First-principles data

- NbWSSe₃ [P3m1, no. 156], ε_biax = +2% in the (0001) plane, all other strains zero: vdW-DF density of states within about 0.2 eV of the Fermi energy 0.527 states/eV per atom
- YScO₃ [C2/m, no. 12], pressurized to 12 GPa: DFT (PBE) volume 12 A^3/atom
- Na₃LiCl₃I [R3m, no. 160], ε_biax = -1% in the (0001) plane: DFT (PBEsol) calculated Eg (direct) 2.664 eV
- A15 Nb₃Sb, ε_biax = +2% in the (111) plane: rev-vdW-DF2 density of states within about 0.2 eV of the Fermi energy 0.589 states/eV per atom, energy difference ΔE with respect to the unstrained lattice 11.58 meV/atom, mean in-plane stress σ∥ (positive = tensile) 4.935 GPa
- VNi2AlO6 [R3]: MACE-MPA-0 (machine-learned potential) C44 77.56 GPa, Poisson's ratio from the Hill-averaged bulk and shear moduli 0.313, polycrystalline longitudinal elastic wave velocity vl 7.783 km/s, transverse elastic wave velocity in the polycrystal 4.058 km/s, Debye temperature from elastic constants 634.9 K
- ZrVN₂ [P4/mmm, no. 123]: DFT (PBEsol) (remark: without LO-TO splitting) maximum zone-center phonon frequency (no LO-TO splitting) 585 cm^-1
- Ga₃P₂As [Imm2, no. 44]: DFT (PBE) volume 22 A^3/atom
- NbW3S4Se4 [P3m1]: PBE+D3(BJ) formation energy from the elements -0.8 eV per atom
- Sc₃Y₂Al₃N₈ [Cm, no. 8]: r2SCAN meta-GGA volume 11 A^3/atom
- NbWTe4, sheet, +3% uniaxial strain in its plane, at right angles to a shortest lattice vector, other dimensions held: DFT (PBE) density of states within about 0.2 eV of the Fermi energy 0.695 states/eV per atom, energy difference ΔE with respect to the unstrained lattice 7.713 meV/atom, uniaxial stress (tension positive) 2.070 N/m
- WGeSi [Amm2], +1% uniaxial strain along [010]: r2SCAN meta-GGA energy difference ΔE with respect to the unstrained lattice 1.711 meV/atom, tension-positive uniaxial stress 4.067 GPa
- CrFeCoNi [Pmm2, no. 25]: MEAM (force field) lowest optical-branch frequency at the BZ center (negative for an imaginary mode) 84.43 cm^-1
- Y₃Sc₂N₅ [R-3m, no. 166]: DFT (PBEsol) bulk modulus B0 181 GPa
- SrMgS₂ [P4/mmm, no. 123]: r2SCAN+rVV10 hole effective mass (harmonic mean over directions) 0.483 m0
- SnO [Cmce, no. 64], Cmc21 symmetry before relaxation: DFT-LDA volume 17 A^3/atom; vs expt.: SnO (P4/nmm): volume = 17.46 Å³/atom (diffraction)
- Pb₄Zr₂Sb₂O₁₃ [Imm2, no. 44], under uniaxial strain of -3.6% in the [100] direction: rSCAN (remark: doubtful) hole effective mass (harmonic mean over directions) 1.090 m0